Computed values

At the r2SCAN level, BaHfGeO5 [C2/c] shows a mean atomic volume of 14.9 Å³/atom.
At the r2SCAN level, RbPO<sub>3</sub> [P-42<sub>1</sub>c, tetragonal] shows a mean atomic volume of 16.3 Å³/atom. Measurements on RbPO3 (P21/c) find a volume of 16.50 Å³/atom (diffraction).
According to PBEsol, Sc<sub>6</sub>SeS<sub>4</sub> [C2/m, monoclinic] has a mean atomic volume of 18.5 Å³/atom.
At the HSE06 level, PtSbAs [Pca2<sub>1</sub>, orthorhombic] shows a mean atomic volume of 20.1 Å³/atom.
At the revTPSS level, GaRhRuZr [F-43m, cubic] shows a mean atomic volume of 15.2 Å³/atom.
According to r2SCAN+rVV10, GeSb<sub>2</sub> [P-3m1, trigonal] has a mean atomic volume of 26.4 Å³/atom.
According to r2SCAN+rVV10, Cd<sub>4</sub>MgTe<sub>5</sub> [I-4m2, tetragonal] has a mean atomic volume of 34.4 Å³/atom.
According to HSE06, AlLaN<sub>2</sub> [P3<sub>1</sub>, trigonal] has a mean atomic volume of 14.4 Å³/atom.